DFT results

- zinc-blende gallium antimonide: PET-OMat-S+D3(BJ) (machine-learned potential) incompressibility 49 GPa [experiment: bulk modulus 56.35 GPa (cubic, 298 K)]
- lithium tetrafluoroaluminate in P-43m: PET-MAD-S 1.6 (machine-learned potential) incompressibility 48 GPa
- SrAg2ZrSe4 in Cmm2: r2SCAN meta-GGA (remark: doubtful: it relaxed to a cell whose proportions differ from the given one's by over 8%) incompressibility 45 GPa
- rock-salt indium nitride: PBE+D3(BJ) incompressibility 171 GPa [experiment: bulk modulus 163 GPa (rock-salt, high-pressure phase, zero-pressure value, energy-dispersive XRD)]
- niobium arsenide in I41md, same cell size and shape as NbP: r2SCAN meta-GGA incompressibility 257 GPa [experiment: NbAs (tetragonal, I41md): bulk modulus 180 GPa (high-pressure XRD)]
- ordered Mg0.2Cd0.8O in I-4m2: PET-OMat-S (machine-learned potential) incompressibility 95 GPa
- Zr2MoN3 in I4/mmm: MACE-MPA-0 (machine-learned potential) incompressibility 269 GPa
- ordered Sn0.2Si0.8C in P3m1: GFN1-xTB (tight binding) incompressibility 199 GPa
- ordered Hf0.25Zr0.25Ti0.5N in Cmme: MACE-MPA-0 (machine-learned potential) incompressibility 258 GPa
- chalcopyrite MgSnAs2 in I-42d: WC incompressibility 51 GPa
- TiMoRuCo in Pmmm: PET-OMat-S (machine-learned potential) incompressibility 199 GPa
- seifertite (silica) in Pbcn: PET-OMat-S (machine-learned potential) incompressibility 292 GPa [experiment: SiO2 (amorphous, fused silica): bulk modulus 36.9 GPa (Corning 7940)]